Computed values

* akermanite dicalcium magnesium disilicate: DFT (r2SCAN) C$_{33}$ 166.2 GPa, C$_{44}$ 30.52 GPa, Voigt-Reuss-Hill Poisson ratio ν$_{VRH}$ 0.313, polycrystalline longitudinal sound velocity 7.232 km/s, isotropic aggregate V$_{S}$ 3.770 km/s, θ$_{D}$ from elastic constants 537.7 K; vs experiment: C33 151 GPa (295 K, piezoelectric resonance), C44 30 GPa (295 K, piezoelectric resonance)
* rhombohedral Mg$_{2}$BO$_{3}$F (space group No. 167): hybrid DFT (HSE06) C$_{33}$ 88.29 GPa, C$_{44}$ 6.78 GPa, Voigt-Reuss-Hill Poisson ratio ν$_{VRH}$ 0.381
* tetragonal AuFeHfSi$_{2}$ (space group No. 119): DFT-PBEsol C$_{33}$ 315.0 GPa, C$_{44}$ 58.80 GPa, Voigt-Reuss-Hill Poisson ratio ν$_{VRH}$ 0.329, polycrystalline longitudinal sound velocity 5.067 km/s, isotropic aggregate V$_{S}$ 2.560 km/s, θ$_{D}$ from elastic constants 348.9 K
* rhombohedral TiMgCl$_{6}$ (space group No. 148): hybrid DFT (HSE06) C$_{33}$ 64.17 GPa, C$_{44}$ 23.99 GPa, Voigt-Reuss-Hill Poisson ratio ν$_{VRH}$ 0.164, polycrystalline longitudinal sound velocity 4.428 km/s, isotropic aggregate V$_{S}$ 2.807 km/s, θ$_{D}$ from elastic constants 322.4 K
* rhombohedral Al4C3 (space group R-3m): DFT (r2SCAN) C$_{33}$ 394.1 GPa, C$_{44}$ 114.6 GPa, Voigt-Reuss-Hill Poisson ratio ν$_{VRH}$ 0.210, polycrystalline longitudinal sound velocity 10.64 km/s, isotropic aggregate V$_{S}$ 6.449 km/s, θ$_{D}$ from elastic constants 942.0 K
* tetragonal InBa$_{5}$ (space group No. 123): DFT (r2SCAN) C$_{33}$ 12.26 GPa, C$_{44}$ 6.71 GPa, Voigt-Reuss-Hill Poisson ratio ν$_{VRH}$ 0.284, polycrystalline longitudinal sound velocity 2.118 km/s, isotropic aggregate V$_{S}$ 1.164 km/s, θ$_{D}$ from elastic constants 100.4 K
* hexagonal Sn$_{2}$Hf$_{6}$As (space group No. 189): DFT (r2SCAN) C$_{33}$ 162.7 GPa, C$_{44}$ 80.49 GPa, Voigt-Reuss-Hill Poisson ratio ν$_{VRH}$ 0.296, polycrystalline longitudinal sound velocity 4.200 km/s, isotropic aggregate V$_{S}$ 2.262 km/s, θ$_{D}$ from elastic constants 272.7 K
* tetragonal InCuSiTe$_{4}$ (space group No. 82): hybrid DFT (HSE06) C$_{33}$ 41.24 GPa, C$_{44}$ 25.26 GPa, Voigt-Reuss-Hill Poisson ratio ν$_{VRH}$ 0.248, polycrystalline longitudinal sound velocity 3.066 km/s, isotropic aggregate V$_{S}$ 1.774 km/s, θ$_{D}$ from elastic constants 184.9 K
* AgInSTe (space group R3m): DFT (r2SCAN) C$_{33}$ 71.14 GPa, C$_{44}$ 9.79 GPa, Voigt-Reuss-Hill Poisson ratio ν$_{VRH}$ 0.416, polycrystalline longitudinal sound velocity 3.338 km/s, isotropic aggregate V$_{S}$ 1.267 km/s, θ$_{D}$ from elastic constants 138.6 K
* tetragonal AlAuPt$_{2}$ (space group No. 123): DFT (r2SCAN) C$_{33}$ 239.7 GPa, C$_{44}$ 51.45 GPa, Voigt-Reuss-Hill Poisson ratio ν$_{VRH}$ 0.379, polycrystalline longitudinal sound velocity 4.021 km/s, isotropic aggregate V$_{S}$ 1.776 km/s, θ$_{D}$ from elastic constants 240.2 K
* CaIn2Sb (space group P4/mmm): DFT-PBEsol C$_{33}$ 54.99 GPa, C$_{44}$ 13.96 GPa, Voigt-Reuss-Hill Poisson ratio ν$_{VRH}$ 0.351, polycrystalline longitudinal sound velocity 3.126 km/s, isotropic aggregate V$_{S}$ 1.497 km/s, θ$_{D}$ from elastic constants 169.4 K
* tetragonal NbLi$_{3}$O$_{8}$ (space group No. 121): DFT-PBEsol C$_{33}$ 67.86 GPa, C$_{44}$ 16.18 GPa, Voigt-Reuss-Hill Poisson ratio ν$_{VRH}$ 0.272, polycrystalline longitudinal sound velocity 5.390 km/s, isotropic aggregate V$_{S}$ 3.015 km/s, θ$_{D}$ from elastic constants 456.0 K
* PAt3 (space group R-3), on the lattice of AsAt3: vdW-DF2 C$_{33}$ 11.95 GPa, C$_{44}$ 4.40 GPa, Voigt-Reuss-Hill Poisson ratio ν$_{VRH}$ 0.273
* tetragonal Al$_{3}$Ru$_{4}$Nb (space group No. 123): DFT-PBEsol C$_{33}$ 391.8 GPa, C$_{44}$ 107.8 GPa, Voigt-Reuss-Hill Poisson ratio ν$_{VRH}$ 0.289, polycrystalline longitudinal sound velocity 6.661 km/s, isotropic aggregate V$_{S}$ 3.631 km/s, θ$_{D}$ from elastic constants 503.2 K
* Sc3RuGa2Zn3 (space group P-62m): DFT-PBEsol C$_{33}$ 132.9 GPa, C$_{44}$ 53.04 GPa, Voigt-Reuss-Hill Poisson ratio ν$_{VRH}$ 0.342, polycrystalline longitudinal sound velocity 4.818 km/s, isotropic aggregate V$_{S}$ 2.359 km/s, θ$_{D}$ from elastic constants 307.5 K
* rhombohedral ScAg$_{2}$NaCl$_{6}$ (space group No. 146): DFT-PBEsol C$_{33}$ 42.27 GPa, C$_{44}$ 9.20 GPa, Voigt-Reuss-Hill Poisson ratio ν$_{VRH}$ 0.391, polycrystalline longitudinal sound velocity 3.592 km/s, isotropic aggregate V$_{S}$ 1.517 km/s, θ$_{D}$ from elastic constants 179.2 K
* K5AuAs2 (space group R-3m): hybrid DFT (HSE06) C$_{33}$ 50.28 GPa, C$_{44}$ 4.27 GPa, Voigt-Reuss-Hill Poisson ratio ν$_{VRH}$ 0.317, polycrystalline longitudinal sound velocity 2.989 km/s, isotropic aggregate V$_{S}$ 1.547 km/s, θ$_{D}$ from elastic constants 161.8 K
* rhombohedral Sc$_{2}$MgGeO$_{6}$ (space group No. 146), using the MgSc$_{2}$HfO$_{6}$ cell parameters: DFT (r2SCAN) C$_{33}$ 193.2 GPa, C$_{44}$ 64.96 GPa, Voigt-Reuss-Hill Poisson ratio ν$_{VRH}$ 0.235, polycrystalline longitudinal sound velocity 7.242 km/s, isotropic aggregate V$_{S}$ 4.263 km/s, θ$_{D}$ from elastic constants 621.9 K
* tetragonal Co$_{4}$TaCa$_{2}$Si$_{3}$ (space group No. 115): DFT (r2SCAN) C$_{33}$ 172.5 GPa, C$_{44}$ 66.43 GPa, Voigt-Reuss-Hill Poisson ratio ν$_{VRH}$ 0.295, polycrystalline longitudinal sound velocity 5.793 km/s, isotropic aggregate V$_{S}$ 3.125 km/s, θ$_{D}$ from elastic constants 418.0 K
* rhombohedral RhRbS$_{2}$ (space group No. 166): DFT-PBEsol C$_{33}$ 93.22 GPa, C$_{44}$ 37.95 GPa, Voigt-Reuss-Hill Poisson ratio ν$_{VRH}$ 0.270, polycrystalline longitudinal sound velocity 4.925 km/s, isotropic aggregate V$_{S}$ 2.763 km/s, θ$_{D}$ from elastic constants 335.1 K
* AlInSi2S6 (space group P312): PBEsol+D3 C$_{33}$ 46.16 GPa, C$_{44}$ 9.34 GPa, Voigt-Reuss-Hill Poisson ratio ν$_{VRH}$ 0.262
* tetragonal InZn$_{2}$Rh$_{3}$ (space group No. 123): DFT-PBEsol C$_{33}$ 273.9 GPa, C$_{44}$ 108.0 GPa, Voigt-Reuss-Hill Poisson ratio ν$_{VRH}$ 0.309, polycrystalline longitudinal sound velocity 5.287 km/s, isotropic aggregate V$_{S}$ 2.779 km/s, θ$_{D}$ from elastic constants 382.6 K
* Ti8Ru3Ag (space group P4/mmm): DFT (r2SCAN) C$_{33}$ 209.6 GPa, C$_{44}$ 81.57 GPa, Voigt-Reuss-Hill Poisson ratio ν$_{VRH}$ 0.282, polycrystalline longitudinal sound velocity 6.086 km/s, isotropic aggregate V$_{S}$ 3.353 km/s, θ$_{D}$ from elastic constants 444.3 K
* hexagonal Tl$_{3}$ScC$_{3}$ (space group No. 194): DFT-PBEsol C$_{33}$ 105.7 GPa, C$_{44}$ 40.23 GPa, Voigt-Reuss-Hill Poisson ratio ν$_{VRH}$ 0.298, polycrystalline longitudinal sound velocity 3.903 km/s, isotropic aggregate V$_{S}$ 2.093 km/s, θ$_{D}$ from elastic constants 272.6 K
* tetragonal Al$_{6}$CoLa (space group No. 123), using the LaCoGa$_{6}$ cell parameters: HSE03 C$_{33}$ 197.0 GPa, C$_{44}$ 52.11 GPa, Voigt-Reuss-Hill Poisson ratio ν$_{VRH}$ 0.253, polycrystalline longitudinal sound velocity 6.566 km/s, isotropic aggregate V$_{S}$ 3.775 km/s, θ$_{D}$ from elastic constants 475.6 K
* rhombohedral TlLaSeTe (space group No. 160): DFT-PBEsol C$_{33}$ 49.68 GPa, C$_{44}$ 25.27 GPa, Voigt-Reuss-Hill Poisson ratio ν$_{VRH}$ 0.275, polycrystalline longitudinal sound velocity 2.963 km/s, isotropic aggregate V$_{S}$ 1.651 km/s, θ$_{D}$ from elastic constants 170.1 K
* SrAu3Pb (space group P4/nmm): DFT-PBEsol C$_{33}$ 122.7 GPa, C$_{44}$ 14.40 GPa, Voigt-Reuss-Hill Poisson ratio ν$_{VRH}$ 0.414
* rhombohedral Co$_{3}$Sc$_{4}$ (space group No. 166), using the Sc$_{4}$Ir$_{3}$ cell parameters: DFT (r2SCAN) C$_{33}$ 74.42 GPa, C$_{44}$ 47.42 GPa, Voigt-Reuss-Hill Poisson ratio ν$_{VRH}$ 0.293, polycrystalline longitudinal sound velocity 4.711 km/s, isotropic aggregate V$_{S}$ 2.550 km/s, θ$_{D}$ from elastic constants 319.8 K
* trigonal Pd$_{2}$TiO$_{6}$ (space group No. 162): vdW-DF C$_{33}$ 207.7 GPa, C$_{44}$ 130.0 GPa, Voigt-Reuss-Hill Poisson ratio ν$_{VRH}$ 0.276, polycrystalline longitudinal sound velocity 7.202 km/s, isotropic aggregate V$_{S}$ 4.007 km/s, θ$_{D}$ from elastic constants 597.2 K
* tetragonal BiCaCs (space group No. 129), at 3 GPa: DFT (LDA) C$_{33}$ 50.68 GPa, C$_{44}$ 1.00 GPa, Voigt-Reuss-Hill Poisson ratio ν$_{VRH}$ 0.415, polycrystalline longitudinal sound velocity 2.683 km/s, isotropic aggregate V$_{S}$ 1.023 km/s, θ$_{D}$ from elastic constants 103.7 K
* hexagonal CaHOBr (space group No. 186): optB88-vdW C$_{33}$ 64.96 GPa, C$_{44}$ 16.55 GPa, Voigt-Reuss-Hill Poisson ratio ν$_{VRH}$ 0.302, polycrystalline longitudinal sound velocity 4.652 km/s, isotropic aggregate V$_{S}$ 2.476 km/s, θ$_{D}$ from elastic constants 318.3 K
* Ti4MgSiC2 (space group P-6m2): DFT (r2SCAN) C$_{33}$ 247.6 GPa, C$_{44}$ 54.91 GPa, Voigt-Reuss-Hill Poisson ratio ν$_{VRH}$ 0.242, polycrystalline longitudinal sound velocity 7.727 km/s, isotropic aggregate V$_{S}$ 4.507 km/s, θ$_{D}$ from elastic constants 615.5 K